First-principles data

With fully quasi-harmonic phonons in HSE06 (with r2SCAN's k-mesh correction), we obtain for monoclinic ordered Ga0.75Al0.25N [Pm] a HSE06 fully quasi-harmonic mean linear CTE at 300 K of 3.5 ppm/°C.

Measurements on BaSnO3 (Pm-3m) find a smallest direct gap of 3.57 eV (cubic perovskite, single crystal, 300 K, STEM-EELS). Calculations on cubic barium tin oxide with hybrid DFT (HSE06) yield a computed smallest direct band-gap energy Eg,dir of 3.06 eV.

Calculations on trigonal LiRu15B24 [P3m1] with DFT (r2SCAN) yield a computed band gap of 0.00 eV.

Calculations on cubic ordered Ba0.75Sr0.25O [Pm-3m] with a calculation of effective masses (r2SCAN on HSE06's structure, without spin-orbit coupling) yield a splitting between the spin-up and spin-down conduction band minima of 0.00 eV, a CB to CB+1 separation ΔE at the CBM k-point of 0.00 eV, a closest approach in energy of the top valence band to the next lower band around the VBM of 0.00 eV, a smallest principal effective mass of holes of 1.04 mₑ, a hole effective mass in the heaviest direction of 1.04 mₑ and a magnitude of the exchange splitting of the valence band edge of 0.00 eV.

Calculations on rhombohedral barium fluorosilicate [R-3m] (ion: F, by: vacancy, directions: 3) with a learned potential (on structures that it relaxed and DFT didn't) yield a ML-potential V_F diffusion barrier E_mig for transport in all three directions of 1.126 eV.

With the study of adsorption in HSE06+D4 (starting from r2SCAN's structures), we obtain for the (112) surface of Er3Rh7P4 [C2/m] an adsorption energy of hydrogen from HSE06 with the D4 dispersion correction of -1.25 eV, an adsorption energy E_ads of CO calculated using HSE06 with the D4 dispersion correction of -2.44 eV and a hydrogen adsorption energy minus CO adsorption energy from HSE06 with the D4 dispersion correction of 1.19 eV.

Calculations on monoclinic CoAl3 [C2/m] with DFT (r2SCAN) yield an atomic volume of 14.2 A^3/atom.

Calculations on orthorhombic BiB31N32 [Imm2] with HSE06+D3 (remark: the magnetic order is undecided) yield a magnetic moment of 0.03 μB/atom.

Calculations on an isolated Cr solute atom in trigonal Ti9C2N4 [P-3c1] with DFT (r2SCAN) yield a solution energy of Cr of 1.14 eV, a solution energy of Cr referenced to its chemical potential at saturation of 1.14 eV and a Cr-induced volume change per dopant atom of -3.5 Å³.

With DFT (r2SCAN), we obtain for the (01-2) surface of triclinic ordered In0.0625Ga1.9375O3 [P1] a surface energy per unit area of 1.36 J/m².

Calculations on cubic spinel cadmium chromite with hybrid DFT (HSE06) yield a computed smallest direct band-gap energy Eg,dir of 4.32 eV and a computed band gap including spin-orbit coupling of 4.06 eV.

With DFT (r2SCAN), we obtain for Ca2Co3O8 [C2/m] (no spin) an atomic volume of 11.0 A^3/atom.

With r2SCAN+rVV10, we obtain for monoclinic Ba2LaAg5S6 [C2/m] a G-modulus of 24 GPa and an elastic modulus of 63 GPa.

Calculations on triclinic Bi3Nb12ReO36 [P1] with hybrid DFT (HSE06) yield a computed band gap of 2.25 eV.

Calculations on the (101) surface of tetragonal AgAlSnS4 [I-4] with DFT (r2SCAN) yield a surface energy per unit area of 0.53 J/m².

Calculations on trigonal VRu15B24 [P3m1] with DFT (r2SCAN) yield a crystallographic density Dx of 8.13 g cm⁻³, an E_hull (compound itself excluded from the hull) of 30 meV atom⁻¹, a cohesive energy of the solid of 6.55 eV per atom and a density of states at the Fermi energy of 0.25 per eV per atom.

Calculations on an isolated Cl solute atom in Ti2SiC MAX phase with DFT (r2SCAN) yield a solution energy of Cl on the C site of 0.98 eV, an enthalpy of solution of Cl substituting for C at the solubility limit of 3.46 eV and a ΔV per Cl-for-C substitution of 8.2 Å³.

Calculations on monoclinic Mg2IrGe2 [C2/m] with DFT (r2SCAN) yield a crystallographic density Dx of 7.16 g cm⁻³, an E_hull (compound itself excluded from the hull) of 27 meV atom⁻¹, a cohesive energy of the solid of 4.06 eV per atom and a density of states at the Fermi energy of 0.28 per eV per atom.

Experimentally, Y3CuSiS7 (P63) has a density of 4.069 g/cm³ (hexagonal, X-ray density). With HSEsol, we obtain for hexagonal Y3CuSiS7 [P6_3] a computed smallest direct band-gap energy Eg,dir of 2.83 eV, a computed band gap including spin-orbit coupling of 2.58 eV, a crystallographic density Dx of 4.16 g cm⁻³ and an E_hull (compound itself excluded from the hull) of -40 meV atom⁻¹.

With DFT (r2SCAN), we obtain for Li2SrRh [Pmmn] a G-modulus of 19 GPa and an elastic modulus of 47 GPa.

Calculations on double perovskite Ba2LuSbO6 with hybrid DFT (HSE06) yield a magnetic moment of 0.00 μB/atom.

Calculations on monoclinic Li2SnO3 [C2/c] with DFT (r2SCAN) yield a hydrogenic donor binding energy of 26.1 meV, a donor Bohr radius of 14.3 Å and an effective static dielectric constant seen by a point charge of 19.0.

With DFT (r2SCAN), we obtain for the (213) surface of tetragonal RhPt3 [I4/mmm] a surface energy per unit area of 2.02 J/m².

With DFT (r2SCAN), we obtain for the (121) surface of tetragonal FePd4 [I4/m] a surface energy per unit area of 1.52 J/m².

Calculations on LiCeZnAs2 [P3m1] with r2SCAN+rVV10 yield a G-modulus of 45 GPa and an elastic modulus of 109 GPa.

Calculations on the (10-10) surface of hexagonal Ir7Sn4B3 [P6_3/m] with DFT (r2SCAN) yield a work function φ of 4.72 eV.

Calculations on the (10-1) surface of triclinic Mn16Si15O45(CO3) [P1] with r2SCAN+U yield a surface energy per unit area of 0.89 J/m².

Calculations on monoclinic Ga2Si2O7 [P2_1/c] with DFT (r2SCAN) yield a G-modulus of 71 GPa and an elastic modulus of 181 GPa.

With DFT-PBEsol, we obtain for the point defect V_In× in orthorhombic Ca2InN [Cmcm] a M_tot(with vacancy) − M_tot(pristine) of 0.00 μB.

With DFT (r2SCAN), we obtain for the (10-12) surface of Mo2Co3Si [P63/mmc] a surface energy per unit area of 2.81 J/m².

Calculations on an isolated Pt solute atom in monoclinic HfTa5C6 [C2/m] with DFT (r2SCAN) yield a solution energy of Pt of 3.40 eV, a solution energy of Pt referenced to its chemical potential at saturation of 4.28 eV and a Pt-induced volume change per dopant atom of 15.4 Å³.

Calculations on hexagonal Co2Ta9S6 [P-62m] with r2SCAN+rVV10 yield a crystallographic density Dx of 10.74 g cm⁻³, an E_hull (compound itself excluded from the hull) of -22 meV atom⁻¹, a cohesive energy of the solid of 6.92 eV per atom and a density of states at the Fermi energy of 0.40 per eV per atom.